First-principles data

CoRh3Bi4P4 (P1) | MGGAC | computed band gap 0.00 eV
PbBi2S4 (R-3m) | r2SCAN+rVV10 | electron effective mass 0.24 m_e
CsRbK2Cl4 (P2/m) | PBEsol | formation energy -1.98 eV/atom
C6H8O4 (P1), at 4 GPa | LDA (remark: doubtful: the cell's symmetry or starting geometry may have kept it from a lower structure) | electron effective mass 2.42 m_e
La5Cd2Sn (I4/mcm), using the La5Zn2Sn cell parameters | r2SCAN | computed band gap 0.00 eV
C2H3N (P21/c), at 3 GPa | r2SCAN+D3(BJ) | volume 8.3 Å³/atom [measured: C2H3N (P21/c) at ambient pressure: volume 9.72 Å³/atom (293 K, diffraction)]
HfZrMo2S4Se4 (C2/m) | PBEsol+DMFT | largest lasting moment of a d shell in the paramagnet 0.124 μB | largest instantaneous moment of a d shell 1.750 μB | mass enhancement of the quasiparticles 1.076
Ag2HfWO6 (Fm-3m) | mBJ (remark: doubtful) | electron effective mass 0.61 m_e
LiLaPt2Al2 (P-3m1) | HSE06 | computed band gap 0.00 eV
Pd7Al3 (C2/m), -1.6% biaxial strain in the (010) plane | PBEsol | volume 14.0 Å³/atom
SrCrF6 (R-3m) | PBEsol | lattice constant a 7.109 Å | lattice constant c 6.799 Å | density 4.245 g/cm³ | mean distance to the nearest neighbour 1.924 Å [measured: a = 7.109, c = 6.863 Å (diffraction)]
Pd2CoSn (F-43m) | BEEF-vdW | formation energy -0.16 eV/atom
BaAlSiF (P4/nmm) | PET-MAD-S 1.6 (machine-learned potential) (remark: without LO-TO splitting) | highest zone-center phonon 402 cm-1
TiSn3S7Se (R3m), uniaxially strained by +1% along [0001] | LAK | electron effective mass 0.61 m_e
TaAu5 (P4/mmm), uniaxially strained by +0.75% along [100] | EAM (force field) | energy relative to the unstrained cell 0.321 meV/atom | uniaxial stress, positive in tension 0.770 GPa
Li2CrBr4 (C2/m), (010)-plane biaxial strain: +1.6%, cell clamped out of plane | r2SCAN | largest spin moment on one atom 3.788 μB | energy relative to the unstrained cell 1.607 meV/atom | mean in-plane stress, positive in tension 0.703 GPa
Ga2Al3Sb5 (Cm) | HSE06 | mean distance from the Sb site to its 4 nearest neighbours 2.667 Å
ScPt2Ni (I4/mmm) | r2SCAN | magnetic moment 0.19 μB/atom
α-CF4 (C2/c) | rVV10 | electron effective mass 0.67 m_e
SrCF (C2/m), ε_biax = -3% in the (001) plane | HSE06 | electron effective mass 0.84 m_e
V4AlGa (Cmmm) | LAK | reflectance at 589 nm 50.63 % | refractive index at 589 nm 3.929 | extinction coefficient at 589 nm 2.746 | refractive index at 193 nm 1.793 | extinction coefficient at 193 nm 2.238
ErSc2Ga4 (I4/mmm) | MACE-MPA-0 (machine-learned potential) | volume 20.0 Å³/atom
WCuRu3 (Cm) | PBEsol | volume 13.5 Å³/atom
C12H32N2S9 (C2) | r2SCAN+D3(BJ) | lowest optical phonon at the zone centre (negative if imaginary) -53.88 cm⁻¹ | mean electronic relative permittivity 2.923 | long-wavelength refractive index (mean over directions) 1.710
Co2PtNiN (P4/mmm), at 10 GPa | TM | density of states within about 0.2 eV of the Fermi level 0.948 states/eV per atom | spin polarisation near the Fermi level -56.48 % | largest spin moment on one atom 1.524 μB
Ru4FeAl3 (P4/mmm), uniaxially strained by -2.25% along [001] | rev-vdW-DF2 | magnetic moment 0.00 μB/atom
WNb3S7Te (Pm), at 3 GPa | rev-vdW-DF2 | volume 19.0 Å³/atom
Ti5Mo3C2N2 (C2), +2.25% shear strain between [100] and [010] | optPBE-vdW | density of states within about 0.4 eV of the Fermi level 0.670 states/eV per atom | energy relative to the unstrained cell 1.651 meV/atom | shear stress 1.915 GPa
HfZr2S3Se3 (R3) | r2SCAN | hole mass (harmonic mean over directions) 0.351 m_e
Fe3CoPt2Ni2 (Pmmm) | PBEsol | volume 12.0 Å³/atom
Co3Si (Pm-3m) | PBEsol | volume 10.1 Å³/atom
Ba3Sn2GeF18 (R32) | r2SCAN | electron effective mass 0.77 m_e